Simulation summary

orthorhombic intermetallic SrIrIn4 in #51
functional: r2SCAN
average volume per atom: 24.3 A^3/atom

cubic lithium tantalum ruthenium silicide LiTaRuSi(110) surface in #216, 14.8 Å thick
functional: PBEsol
γ_surf: 2.40 J/m^2

monoclinic hafnium telluride HfTe3 in #11, iodine substitutional on tellurium (site 1 of 3), 1/24 substitution
functional: MACE-MPA-0 (machine-learned potential)
remark: doubtful: it includes the strain energy of another functional's geometry
energy of substitution: 0.08 eV

Y3Pt4Ge4 in C2/m, neutral Y interstitial, 33-atom cell, from the pure elements
functional: HSE06
remark: doubtful: it includes the strain energy of another functional's geometry
E_form: 2.55 eV

MgIn8 in I4/mmm
functional: BEEF-vdW
remark: doubtful
mean density of states in a window of roughly ±0.2 eV centred on EF: 0.477 states/eV per atom

Cs2In2As2O in C2/m, (010) surface, 8.7 Å film
functional: HSE06
electron affinity (EA): 2.61 eV

wurtzite ZnS
functional: PBEsol
average volume per atom: 19.2 A^3/atom
measured: volume = 19.81 Å³/atom (diffraction)

tetragonal magnesium palladium platinum boride Mg2Pd5PtB in #107
functional: PBEsol
average volume per atom: 14.3 A^3/atom

orthorhombic GaIn2BAs4 in #25, neutral gallium-on-boron antisite, 32-site supercell
functional: HSE06
calculated largest energy gap near the Fermi level: 0.724 eV
calculated E_LUMO − E_HOMO: 0.724 eV

monoclinic intermetallic NiAuSn4(001) surface in #14, 13.2 Å thick
functional: LDA
remark: doubtful
mean density of states in a window of roughly ±0.2 eV centred on EF: 0.562 states/eV per atom

LaRuNiGa2 in P4/nmm
functional: MS-PBEl
mean density of states in a window of roughly ±0.2 eV centred on EF: 0.716 states/eV per atom

monoclinic GaIn2P2Sb in #8, zinc substitutional on indium (next to 3 P and 1 Sb), 1/12 substitution
functional: HSE06
calculated largest energy gap near the Fermi level: 0.446 eV
calculated E_LUMO − E_HOMO: 0.000 eV

tetragonal barium gold indium oxide Ba2AuInO4 in #123, neutral indium-on-gold antisite, 32-atom cell, chemical potentials of the pure elements
functional: HSE06
remark: doubtful: it includes the strain energy of another functional's geometry
E_form: 1.04 eV

molybdenum gallium carbide Mo2GaC, (10-10) slab, thickness of about 8 Å, with substitution of the outermost Ga by Sn
functional: HISS
mean density of states in a window of roughly ±0.2 eV centred on EF: 0.398 states/eV per atom

orthorhombic intermetallic Co2PtCu2 in #71
functional: PBEsol
mean density of states in a window of roughly ±0.2 eV centred on EF: 0.881 states/eV per atom
spin polarization near the Fermi level: -56.29 %
maximum local spin moment: 1.667 Bohr magnetons

trigonal Zr3HfS7Se in #156, niobium substitutional on zirconium (site 1 of 3), 1/9 substitution
functional: r²SCAN+D3(BJ)
energy of substitution: 2.44 eV

SiGe3S4 in C2
functional: r²SCAN+D3(BJ)
average volume per atom: 25.4 A^3/atom

monoclinic Al6NAsSb4 in #5, tellurium substitutional on antimony (site 1 of 4), x_Te = 4.17%
functional: HSE06
calculated largest energy gap near the Fermi level: 0.292 eV
calculated E_LUMO − E_HOMO: 0.000 eV

tetragonal intermetallic Au2Sn(101) surface in #139, 6.8 Å thick
functional: SOGGA
γ_surf: 0.65 J/m^2

trigonal RuLaSbO6 in #149, chromium substitutional on ruthenium, 1/6 substitution
functional: HSE12
calculated largest energy gap near the Fermi level: 1.041 eV
calculated E_LUMO − E_HOMO: 0.000 eV
total spin magnetic moment of the cell: 14 Bohr magnetons
maximum local spin moment: 2.630 Bohr magnetons

tetragonal intermetallic Mg2Pd9Au in #123, neutral magnesium-on-palladium antisite (site 1 of 4), 24-site supercell
functional: LDA
mean density of states in a window of roughly ±0.4 eV centred on EF: 0.790 states/eV per atom

TmCo2Ge2 in I4/mmm, (100) surface, 3.9 Å film
functional: LDA+U
remark: doubtful
work function φ: 4.46 eV

orthorhombic intermetallic CaYAu2Ga4 in #38, neutral gallium vacancy (site 1 of 2), 32-site supercell
functional: vdW-DF-C09
mean density of states in a window of roughly ±0.4 eV centred on EF: 0.344 states/eV per atom

Fe2Co2Ni5Au3 in Cm
functional: MACE-MPA-0 (machine-learned potential)
ΔHf: 0.09 eV/atom